DFT results

Task: estimate the DFT (r2SCAN) result for YZr4O9 (P1).
Answer: hydrostatic pressure coefficient of the energy gap -10.3 meV/GPa, calculated slope of E_g versus the natural logarithm of volume 1.94 eV, calculated derivative of the smallest direct gap with respect to ln V 2.97 eV, log-log slope of magnetic moment versus volume 0.13 and bulk modulus (K) 188 GPa

Q: What does DFT (r2SCAN) give for HfMn2S4 (P4_122, #91)?
A: The hydrostatic pressure coefficient of the energy gap is -60.8 meV/GPa, the calculated slope of E_g versus the natural logarithm of volume is 4.36 eV, the calculated derivative of the smallest direct gap with respect to ln V is 4.43 eV, the log-log slope of magnetic moment versus volume is 0.25 and the bulk modulus (K) is 71.7 GPa.

Task: estimate the r2SCAN+U result for VNbLaO6 (C2, #5).
Answer: hydrostatic pressure coefficient of the energy gap -6.3 meV/GPa, calculated slope of E_g versus the natural logarithm of volume 0.89 eV, calculated derivative of the smallest direct gap with respect to ln V 0.67 eV, log-log slope of magnetic moment versus volume 0.32 and bulk modulus (K) 140 GPa

Task: estimate the r2SCAN+rVV10 result for C20H22Mo2N2O8 (P-1, #2).
Answer: hydrostatic pressure coefficient of the energy gap 34.1 meV/GPa, calculated slope of E_g versus the natural logarithm of volume -0.44 eV, calculated derivative of the smallest direct gap with respect to ln V -0.55 eV and bulk modulus (K) 12.8 GPa

Task: estimate the DFT (r2SCAN) result for Li8PbO6 (R-3).
Answer: hydrostatic pressure coefficient of the energy gap 61.3 meV/GPa, calculated slope of E_g versus the natural logarithm of volume -5.56 eV, calculated derivative of the smallest direct gap with respect to ln V -5.72 eV and bulk modulus (K) 90.8 GPa

Task: estimate the r2SCAN+rVV10 result for C5H3NOS (P2_1/c, #14).
Answer: hydrostatic pressure coefficient of the energy gap -107 meV/GPa, calculated slope of E_g versus the natural logarithm of volume 1.18 eV, calculated derivative of the smallest direct gap with respect to ln V 1.48 eV and bulk modulus (K) 11.0 GPa

Task: estimate the DFT (r2SCAN) result for Ag3SbO4 (P4_122, #91).
Answer: hydrostatic pressure coefficient of the energy gap -18.5 meV/GPa, calculated slope of E_g versus the natural logarithm of volume 1.74 eV, calculated derivative of the smallest direct gap with respect to ln V 0.63 eV and bulk modulus (K) 93.7 GPa

Q: What does DFT (r2SCAN) give for PdCa2F6 (P4_2/mnm, #136)?
A: The hydrostatic pressure coefficient of the energy gap is -16.9 meV/GPa, the calculated slope of E_g versus the natural logarithm of volume is 1.33 eV, the calculated derivative of the smallest direct gap with respect to ln V is 1.31 eV, the log-log slope of magnetic moment versus volume is 0.01 and the bulk modulus (K) is 78.6 GPa.

Q: What does DFT (r2SCAN) give for GaLaTeO6 (P-31c, #163)?
A: The hydrostatic pressure coefficient of the energy gap is 41.7 meV/GPa, the calculated slope of E_g versus the natural logarithm of volume is -5.94 eV, the calculated derivative of the smallest direct gap with respect to ln V is -6.14 eV and the bulk modulus (K) is 143 GPa.

Task: estimate the r2SCAN+rVV10 result for Fe(SCN)2 (C2/m).
Answer: hydrostatic pressure coefficient of the energy gap -31.4 meV/GPa, calculated slope of E_g versus the natural logarithm of volume 0.68 eV, calculated derivative of the smallest direct gap with respect to ln V 0.36 eV, log-log slope of magnetic moment versus volume 0.05 and bulk modulus (K) 21.7 GPa

Q: What does r2SCAN+rVV10 give for Pd4Te3Br4 (P-1)?
A: The hydrostatic pressure coefficient of the energy gap is -65.9 meV/GPa, the calculated slope of E_g versus the natural logarithm of volume is 1.46 eV and the bulk modulus (K) is 22.1 GPa.

Task: estimate the DFT (r2SCAN) result for BaRu(BO3)2 (R-3c).
Answer: hydrostatic pressure coefficient of the energy gap -8.0 meV/GPa, calculated slope of E_g versus the natural logarithm of volume 0.76 eV, calculated derivative of the smallest direct gap with respect to ln V 0.04 eV, log-log slope of magnetic moment versus volume 0.05 and bulk modulus (K) 95.4 GPa

Task: estimate the r2SCAN+rVV10 result for AgYBaSe3 (P2_1/m, #11).
Answer: hydrostatic pressure coefficient of the energy gap -37.7 meV/GPa, calculated slope of E_g versus the natural logarithm of volume 1.70 eV, calculated derivative of the smallest direct gap with respect to ln V 1.04 eV and bulk modulus (K) 45.2 GPa

Q: What does r2SCAN+rVV10 give for Sr11Cd6Sb12 (C2/m)?
A: The hydrostatic pressure coefficient of the energy gap is -36.5 meV/GPa, the calculated slope of E_g versus the natural logarithm of volume is 1.42 eV, the calculated derivative of the smallest direct gap with respect to ln V is 1.18 eV and the bulk modulus (K) is 38.9 GPa.

Q: What does DFT (r2SCAN) give for CsPO2N2H4 (P4_32_12, #96)?
A: The hydrostatic pressure coefficient of the energy gap is 188 meV/GPa, the calculated slope of E_g versus the natural logarithm of volume is -4.24 eV, the calculated derivative of the smallest direct gap with respect to ln V is -4.24 eV and the bulk modulus (K) is 22.5 GPa.

Task: estimate the r2SCAN+rVV10 result for AgAsSe3F6 (C2/m).
Answer: hydrostatic pressure coefficient of the energy gap -34.0 meV/GPa, calculated slope of E_g versus the natural logarithm of volume 0.97 eV, calculated derivative of the smallest direct gap with respect to ln V 0.65 eV and bulk modulus (K) 28.4 GPa

Q: What does DFT (r2SCAN) give for InK3C12O12F18 (P-3, #147)?
A: The hydrostatic pressure coefficient of the energy gap is -87.5 meV/GPa, the calculated slope of E_g versus the natural logarithm of volume is 0.91 eV, the calculated derivative of the smallest direct gap with respect to ln V is 0.91 eV and the bulk modulus (K) is 10.4 GPa.

Task: estimate the DFT (r2SCAN) result for TaMgF6 (P-1, #2).
Answer: hydrostatic pressure coefficient of the energy gap 13.9 meV/GPa, calculated slope of E_g versus the natural logarithm of volume -0.17 eV, calculated derivative of the smallest direct gap with respect to ln V -0.24 eV, log-log slope of magnetic moment versus volume 0.02 and bulk modulus (K) 12.3 GPa

Task: estimate the r2SCAN+U result for Co3YBa4O12 (Cm, #8).
Answer: hydrostatic pressure coefficient of the energy gap -19.2 meV/GPa, calculated slope of E_g versus the natural logarithm of volume 2.30 eV, calculated derivative of the smallest direct gap with respect to ln V 2.05 eV, log-log slope of magnetic moment versus volume 0.92 and bulk modulus (K) 119 GPa

Q: What does r2SCAN+U give for pyrochlore Ni2Hg2SF6?
A: The hydrostatic pressure coefficient of the energy gap is 45.9 meV/GPa, the calculated slope of E_g versus the natural logarithm of volume is -4.79 eV, the calculated derivative of the smallest direct gap with respect to ln V is -4.79 eV, the log-log slope of magnetic moment versus volume is 0.02 and the bulk modulus (K) is 104 GPa.

Q: What does DFT (r2SCAN) give for TaCa2N3 (Cmc2_1, #36)?
A: The hydrostatic pressure coefficient of the energy gap is -13.7 meV/GPa, the calculated slope of E_g versus the natural logarithm of volume is 1.64 eV, the calculated derivative of the smallest direct gap with respect to ln V is 1.92 eV and the bulk modulus (K) is 120 GPa.

Task: estimate the r2SCAN+U result for NiMg3O4 (Pm-3m, #221).
Answer: hydrostatic pressure coefficient of the energy gap 8.8 meV/GPa, calculated slope of E_g versus the natural logarithm of volume -1.53 eV, calculated derivative of the smallest direct gap with respect to ln V -1.94 eV, log-log slope of magnetic moment versus volume 0.09 and bulk modulus (K) 174 GPa

Task: estimate the DFT (r2SCAN) result for MnGa2Se4 (manganese gallium selenide) (I-4, #82).
Answer: hydrostatic pressure coefficient of the energy gap 56.9 meV/GPa, calculated slope of E_g versus the natural logarithm of volume -2.21 eV, calculated derivative of the smallest direct gap with respect to ln V -2.71 eV, log-log slope of magnetic moment versus volume 0.06 and bulk modulus (K) 38.8 GPa
Experimentally, it has a bulk modulus of 44 GPa (low-pressure tetragonal phase, high-pressure X-ray diffraction).

Q: What does DFT (r2SCAN) give for Cr4AlCuS8 (F-43m, #216)?
A: The hydrostatic pressure coefficient of the energy gap is -25.7 meV/GPa, the calculated slope of E_g versus the natural logarithm of volume is 2.53 eV, the calculated derivative of the smallest direct gap with respect to ln V is 2.45 eV, the log-log slope of magnetic moment versus volume is 0.43 and the bulk modulus (K) is 98.4 GPa.